optB88-vdW run on ZrMo2ReS8 [P3m1] (remark: doubtful) finished: DOS near EF (about ±0.4 eV) = 0.287 states/eV per atom
vdW-DF-cx run on yttrium monobromide [P-3m1] (remark: doubtful: the cell is unstable against strain in DFT) finished: modulus of rigidity (Hill average) = 12.81 GPa, Young's modulus E in the Hill approximation = 33.33 GPa, C11 = 63.42 GPa, C12 = 30.46 GPa, C13 = 9.69 GPa, C33 = 39.89 GPa
r2SCAN+D3(BJ) run on SrHg2SnO5 [P3m1] finished: E_form = -1.14 eV atom⁻¹
PBE+U run on In2CrF5 [Cmcm] finished: cell length a = 9.822 Å, cell length b = 8.718 Å, c-axis length = 7.703 Å
PBE run on ZrNb2CrN4 [Cm] finished: DOS near EF (about ±0.2 eV) = 0.385 states/eV per atom, spin polarization P close to the Fermi level = -5.22 %, maximum site-projected spin moment = 1.834 μB
PBE run on Zr2TiSiO8 [Cmmm], -3% uniaxial strain along [100] (remark: doubtful) finished: directionally averaged hole effective mass (harmonic mean) = 2.034 m₀
AM05 run on CuTi [Cmcm] (remark: doubtful) finished: mean Fermi speed = 2.487 10⁵ m/s
PBEsol run on h-ScN [P63/mmc] finished: bulk elastic modulus = 171 GPa; vs measured: ScN (Fm-3m): bulk modulus = 221 GPa (powder, synchrotron XRD in a diamond anvil cell to 53.9 GPa)
PBEsol+D3(BJ) run on MgZnO2 [R3m], -2.25% biaxial strain in the (10-10) plane (remark: doubtful) finished: directionally averaged hole effective mass (harmonic mean) = 0.717 m₀
PBEsol run on platinum diselenide, 2D sheet, +1% uniaxial strain in its plane, at right angles to a shortest lattice vector finished: strain energy per atom = 0.775 meV/atom, σ2D (uniaxial, tensile positive) = 0.668 N/m
PBE run on Sn2GeSi3N8 [Pm], -3% biaxial strain in the (010) plane finished: cell length a = 7.831 Å, cell length b = 3.152 Å, c-axis length = 7.835 Å, mass density = 4.925 g/cc, average distance from each atom to its closest neighbor = 1.784 Å, minimum distance from N to its nearest neighbors = 1.702 Å
HSEsol run on MnAl2Te4 [I-42m], +5.4% shear strain between [001] and [100] finished: theoretical VBM–CBM gap = 1.86 eV
rigid-ion Morse (force field) run on Sn2GeSiO8 [Cmmm], -2.4% uniaxial strain along [001] finished: V/N = 10.2 Å3/atom
PBE+D3(BJ) run on SnPbO2 [P4mm], -4.5% biaxial strain in the (001) plane finished: V/N = 17.9 Å3/atom
PBEsol run on In3Ga5As8 [Pm] finished: V/N = 24.7 Å3/atom
PBEsol run on Hf8C5 [R-3m], -1% biaxial strain in the (0001) plane finished: DOS near EF (about ±0.4 eV) = 0.410 states/eV per atom, strain energy per atom = 4.264 meV/atom, average in-plane normal stress (+ tensile, − compressive) = -4.296 GPa
r2SCAN run on V2TaNbO8 [C2/m] finished: DOS near EF (about ±0.4 eV) = 0.412 states/eV per atom, spin polarization P close to the Fermi level = 85.88 %, maximum site-projected spin moment = 1.638 μB
LAK run on Sc2TaNbO8 [P2] finished: CBM effective mass = 2.19 m₀
LDA run on ZrSnSe4, 2D sheet finished: workfunction = 6.02 eV
PBEsol run on Sn3GeO8 [C2/m], +4.5% biaxial strain in the (010) plane, other dimensions held finished: average distance from each atom to its closest neighbor = 2.016 Å, minimum distance from Sn to its nearest neighbors = 2.061 Å, longest Sn bond length in the first coordination shell = 2.194 Å
GFN1-xTB (tight binding) run on Bi3Se4Br [C2/m], +1.6% uniaxial strain along [010], other dimensions held finished: strain energy per atom = 1.974 meV/atom, stress along the uniaxial loading direction (positive for tension) = 1.526 GPa
r2SCAN run on ZnSbAsO [P4/nmm] finished: V/N = 17.0 Å3/atom
r2SCAN run on Sr2MnFeO5 [Fmmm] finished: maximum site-projected spin moment = 3.930 μB
PBE+D3(BJ) run on zinc-blende ZnO finished: V/N = 12.1 Å3/atom; vs measured: ZnO (P63mc): volume = 11.90 Å³/atom (293 K, diffraction)
PBE run on Cd2SSe [R-3m] finished: mass density = 6.340 g/cc, average distance from each atom to its closest neighbor = 2.784 Å, cell length a = 3.960 Å, average distance from the Cd site to its 6 nearest neighbors = 2.802 Å
LDA run on Sb4S3SeTe2, 2D sheet, +2.4% uniaxial strain in its plane, at right angles to a shortest lattice vector (remark: doubtful) finished: electron affinity χ = 4.93 eV
rSCAN run on rock-salt InSb [Fm-3m], +1.5% biaxial strain in the (001) plane finished: theoretical VBM–CBM gap = 0.00 eV; vs measured: unstrained InSb (F-43m): band gap = 0.16 eV
MACE-MPA-0 (machine-learned potential) run on LaAs3O8 [Cm] finished: E_form = -1.71 eV atom⁻¹
PBEsol run on defect chalcopyrite HgAl2Te4 finished: V/N = 31.6 Å3/atom
SevenNet-0 (machine-learned potential) run on Ca2TiNbO6 [P4/mmm] finished: E_form = -2.90 eV atom⁻¹
CHGNet 0.3.0 (machine-learned potential) run on C15 YRh2 finished: V/N = 18.1 Å3/atom; vs measured: volume = 17.49 Å³/atom (diffraction)
PET-OMat-S (machine-learned potential) run on Ni4InGe [P-6m2] finished: modulus of rigidity (Hill average) = 32.14 GPa, Young's modulus E in the Hill approximation = 90.28 GPa, C11 = 232.6 GPa, C12 = 179.2 GPa, C13 = 79.34 GPa, C33 = 281.1 GPa